First-principles data

## Co<sub>2</sub>P<sub>2</sub>Zr (P-3m1, No. 164)
r2SCAN results
unit-cell edge length a: 3.644 Å
unit cell dimension c: 6.049 Å
calculated density: 6.471 g cm⁻³
average distance from each atom to its closest neighbor: 2.274 Å
minimum interatomic distance: 2.172 Å

## AsTeY (P4/nmm, No. 129)
r2SCAN results
unit-cell edge length a: 4.065 Å
unit cell dimension c: 9.177 Å

## AlMg<sub>2</sub>Zn<sub>3</sub> (R-3m, No. 166), Li-for-Zn substitution (LiZn), substituted fraction x = 1/12
r2SCAN results
unit-cell edge length a: 5.209 Å
unit cell dimension c: 12.75 Å
mean dopant–neighbour distance over the 6 closest atoms: 2.597 Å
atomic volume change ΔΩ/Ω<sub>0</sub>: -0.038 %

## Ag<sub>2</sub>GeIn<sub>2</sub>Se<sub>6</sub> (Cc, No. 9)
r2SCAN results
unit-cell edge length a: 12.88 Å
b: 7.593 Å
unit cell dimension c: 12.82 Å
observed: a = 12.692, b = 7.492, c = 12.644 Å (on the paper's own axes)

## N<sub>2</sub>O<sub>3</sub>Zr<sub>8</sub> (C2/m, No. 12)
r2SCAN results
unit-cell edge length a: 10.51 Å
b: 6.488 Å
unit cell dimension c: 5.664 Å

## BaMn2Ge2 (I4/mmm)
PBEsol results
unit-cell edge length a: 4.025 Å
unit cell dimension c: 12.45 Å
calculated density: 6.463 g cm⁻³
average distance from each atom to its closest neighbor: 2.591 Å
minimum interatomic distance: 2.395 Å
observed: a = 4.47, c = 10.99 Å

## 211 MAX phase AlCTi<sub>2</sub>, Rh-for-Ti substitution (RhTi), substituted fraction x = 1/16
r2SCAN results
unit-cell edge length a: 3.038 Å
unit cell dimension c: 13.69 Å
mean dopant–neighbour distance over the 3 closest atoms: 2.188 Å
atomic volume change ΔΩ/Ω<sub>0</sub>: -1.346 %

## rocksalt yttrium monosulfide
r2SCAN results
unit-cell edge length a: 5.525 Å
observed: a = 5.466 Å

## Ag<sub>2</sub>Ga<sub>2</sub>Mg<sub>2</sub>Zr (C2/m, No. 12)
r2SCAN results
remark: doubtful: two programs disagree under PBEsol
unit-cell edge length a: 7.638 Å

## GaMn (R-3m, No. 166), Cu-for-Mn substitution (CuMn) (site 1 of 3), substituted fraction x = 1/13
PBEsol results
unit-cell edge length a: 12.46 Å
unit cell dimension c: 7.636 Å
mean dopant–neighbour distance over the 12 closest atoms: 2.541 Å
atomic volume change ΔΩ/Ω<sub>0</sub>: 2.399 %

## Ir3Sn7 (Im-3m)
r2SCAN results
unit-cell edge length a: 9.430 Å
observed: a = 9.36 Å (cubic, X-ray diffraction)

## Mg2HgZnS4 (I-42m), Sb substituting for Zn, 1 in 5
r2SCAN results
unit-cell edge length a: 5.794 Å
unit cell dimension c: 11.07 Å
mean dopant–neighbour distance over the 4 closest atoms: 2.672 Å
atomic volume change ΔΩ/Ω<sub>0</sub>: 2.918 %

## AlGa<sub>2</sub>N<sub>3</sub> (P3m1, No. 156), C-for-N substitution (CN) (site 2 of 6), 16.7% C substitution
r2SCAN results
unit-cell edge length a: 3.156 Å
unit cell dimension c: 15.74 Å
mean dopant–neighbour distance over the 4 closest atoms: 2.014 Å
atomic volume change ΔΩ/Ω<sub>0</sub>: 2.040 %

## Ca<sub>3</sub>SrZn<sub>2</sub> (P4mm, No. 99)
r2SCAN results
unit-cell edge length a: 3.770 Å
unit cell dimension c: 13.51 Å

## GeSbScTe<sub>4</sub> (Cm, No. 8), Sn-for-Ge substitution (SnGe) (site 1 of 2), 25% Sn substitution
HSE06 results
unit-cell edge length a: 13.75 Å
b: 6.009 Å
mean dopant–neighbour distance over the 6 closest atoms: 3.133 Å

## GaNi<sub>2</sub>Pt (I-4m2, No. 119)
r2SCAN results
unit-cell edge length a: 3.751 Å
unit cell dimension c: 7.082 Å